Simulation summary

* Ba₂IrO₄ (I4/mmm), (100) facet, film thickness 10.0 Å: HSE03 work function 3.48 eV
* Y₅SbSe₄ (C2/m), point defect Br(Se) (site 2 of 2), substituted fraction x = 1/20: HLE17 density of states within about 0.4 eV of the Fermi level 0.539 states/eV per atom
* RbNaZnS₂ (C2/c), (100) facet, film thickness 10.1 Å: hybrid DFT (HSE06) mean distance to the nearest neighbour 2.574 Å, distance between the film's outermost nuclei 9.029 Å, shortest distance between two atoms 2.295 Å
* Hf₄NbMoC₆ (Amm2): r2SCAN+SOC (remark: doubtful: it includes the strain energy of another functional's geometry) formation energy -0.67 eV/atom
* Ti2MoPd (Fm-3m): AM05 density of states within about 0.4 eV of the Fermi level 0.596 states/eV per atom
* La₃AlO (Cmcm), point defect Y(La) (15-fold site), substituted fraction x = 1/18: DFT (r2SCAN) substitution energy -0.27 eV
* TaWMo2, (010) film, about 9 Å thick (on the ordered crystal's own axes), with Ti for the outermost Mo: DFT (PBEsol) work function 4.76 eV
* Zn4CdS4Se (I-4): hybrid DFT (HSE06) energy of mixing from Cd5S4Se and Zn5S4Se in the I-4 structure 4.972 meV/atom
* AgAuPdSn (P3m1), (112̄0) facet, film thickness 9.2 Å: r2SCAN+D3(BJ)+SOC density of states within about 0.2 eV of the Fermi level 0.348 states/eV per atom
* Mg4Hf3ZrRh4Ga4 (P-43m): DFT (PBEsol) refractive index at 193 nm 1.231, extinction coefficient at 193 nm 2.024
* La₅As₄S (I4/mmm): DFT (PBEsol) lowest optical phonon at the zone centre (negative if imaginary) 43.07 cm⁻¹
* Cd₂Zn₅Te₇ (P1), point defect Cu(Zn) (site 2 of 5), substituted fraction x = 1/10: r2SCAN+D3(BJ)-ATM+SOC (remark: doubtful: it includes the strain energy of another functional's geometry) substitution energy 1.21 eV
* TaTi₂WMo₂ (P4/mmm): DFT (PBEsol) calculated band gap 0.00 eV
* perovskite calcium titanium oxide (Pnma), point defect Y(Ca), substituted fraction x = 1/8: SevenNet-0 (machine-learned potential) substitution energy -1.12 eV
* HfCoAl (P31m), point defect V(Co)⁰ (6-fold site), 27-atom host supercell, chemical potentials taken from the elemental phases: DFT (PBEsol) formation energy 0.97 eV
* K₂CdO₂ (Pbcn): DFT (PBEsol) volume 18.8 Å³/atom [experiment: volume = 19.20 Å³/atom (diffraction)]
* Zr₆AuAg (I4/mmm): DFT (r2SCAN) formation energy -0.20 eV/atom
* Y6PdBi2 (P31m): r2SCAN+rVV10+SOC density of states within about 0.4 eV of the Fermi level 1.140 states/eV per atom
* Ru₂Ir₃Co₂ (C2/m), (100) facet, film thickness 4.3 Å: r2SCAN+rVV10 work function 4.74 eV
* NiPdIr₄Si₄ (C2/m): HISS calculated band gap 0.00 eV
* TiV2 (I4/mmm), (110) surface, 4.3 Å film: HSEsol work function 4.49 eV
* Ba₂SrMgO (P4/mmm), point defect Y(Ba), substituted fraction x = 1/12: DFT (r2SCAN) density of states within about 0.4 eV of the Fermi level 0.729 states/eV per atom
* La₅Tl₃ (I4/mcm): DFT (r2SCAN) formation energy -0.48 eV/atom
* Hf₄NbS₁₀ (C2/m), 2D form, 1 monolayer: HSE06+D3(BJ) density of states within about 0.2 eV of the Fermi level 0.146 states/eV per atom
* Y₂RhGa₃, (101̄0) slab, ~14 Å thick, indexed on the ordered crystal's axes, outermost Ga replaced by Pb: DFT (r2SCAN) work function 3.13 eV
* MoNi₃ (P6₃/mmc), (101̄0) facet, film thickness 4.3 Å: DFT (LDA) (remark: doubtful: it includes the strain energy of another functional's geometry) surface energy 2.94 J/m2
* Ca₅Se₄Te (I4/m): hybrid DFT (HSE06) calculated smallest direct gap 3.326 eV, hole mass (harmonic mean over directions) 0.399 m_e
* SmCo₂Si₂ (I4/mmm), (101) facet, film thickness 7.2 Å: SOGGA magnetic moment 1.14 μB/atom
* MgCoZn₁₂ (C2/m), point defect V(Zn)⁰ (site 2 of 4), 28 atoms per supercell: OFR2 density of states within about 0.4 eV of the Fermi level 0.314 states/eV per atom
* AlInGa₃P₅ (Cm): DFT (PBEsol) hole mass (harmonic mean over directions) 0.227 m_e, energy of mixing from In2Ga3P5 and Al2Ga3P5 in the Imm2 structure 1.570 meV/atom
* Ag₆InAl (R3̄): DFT (PBEsol) calculated band gap 0.00 eV
* Ca₅Pd₄Ag (P4/mmm): DFT (PBEsol) density of states within about 0.2 eV of the Fermi level 0.341 states/eV per atom